First-principles data

Be2SSe2Te3Zn4 [Cm]
functional: PET-OMat-S (machine-learned potential)
cell volume per atom: 24 Å³ per atom

C2CaN2Se2 [C2/c]
functional: GGA-PBEsol
cell volume per atom: 18 Å³ per atom

YTlSe2 [P63/mmc], +1% biaxial strain in the (0001) plane
functional: PET-OMat-S (machine-learned potential)
cell volume per atom: 30 Å³ per atom

K3RbS2 [P-4m2]
functional: HSE06 hybrid DFT
cell volume per atom: 35 Å³ per atom

AgBa2Cu3O4 [C2/m], +1% uniaxial strain along [010]
functional: r2SCAN meta-GGA
cell volume per atom: 17 Å³ per atom

AgSe2Y [P-42_1m]
functional: SCAN+rVV10
cell volume per atom: 24 Å³ per atom

Ag4V3 [P6/mmm]
functional: HISS
cell volume per atom: 15 Å³ per atom

AgAuLa4Mg6 [Fmm2]
functional: SevenNet-l3i5 (machine-learned potential)
remark: doubtful: it relaxed to a cell whose proportions differ from the given one's by over 8%
cell volume per atom: 28 Å³ per atom

HfTaSeTe3 [P1]
functional: r2SCAN+D3(BJ)
cell volume per atom: 28 Å³ per atom

MoNiPtTa [Pmmm]
functional: r2SCAN meta-GGA
cell volume per atom: 15 Å³ per atom

Zr4Ga3Si5 [Cm]
functional: HSE06 hybrid DFT
cell volume per atom: 17 Å³ per atom

AlCW2 [P6_3/mmc], -0.75% biaxial strain in the (10-10) plane
functional: HSE12s
cell volume per atom: 13 Å³ per atom

AgAsIn2S2 [I-4m2]
functional: PET-MAD-S 1.6 (machine-learned potential)
cell volume per atom: 26 Å³ per atom

Hf6W3PdAu2 [Cmmm]
functional: r2SCAN+D3(BJ)
cell volume per atom: 18 Å³ per atom

C2SiSnV4 [P-6m2]
functional: r2SCAN meta-GGA
cell volume per atom: 12 Å³ per atom

Ba2Bi3 [C2/m]
functional: r2SCAN meta-GGA
cell volume per atom: 39 Å³ per atom
observed: Ba2Bi3 (Immm): volume 38.43 Å³/atom (293 K, diffraction)

N2TiZr [C2/m]
functional: GGA-PBEsol
cell volume per atom: 11 Å³ per atom

Ca3O4Sr [Pm-3m]
functional: WC
cell volume per atom: 15 Å³ per atom

MgRh5 [R32]
functional: HISS
cell volume per atom: 14 Å³ per atom

Cd4Se5Sn [I4/mmm]
functional: HISS
cell volume per atom: 24 Å³ per atom

LiAu2SbS4 [I-4]
functional: optB86b-vdW
cell volume per atom: 23 Å³ per atom

GeHfTe [P4/nmm]
functional: AM05
cell volume per atom: 21 Å³ per atom
observed: volume 21.22 Å³/atom (diffraction)

InB3SbAs3 [Pm]
functional: r2SCAN meta-GGA
cell volume per atom: 18 Å³ per atom

CaCd2Sb2 [P-3m1], at 6 GPa
functional: BEEF-vdW
cell volume per atom: 27 Å³ per atom
observed: CaCd2Sb2 (P-3m1) at ambient pressure: volume 28.44 Å³/atom (diffraction)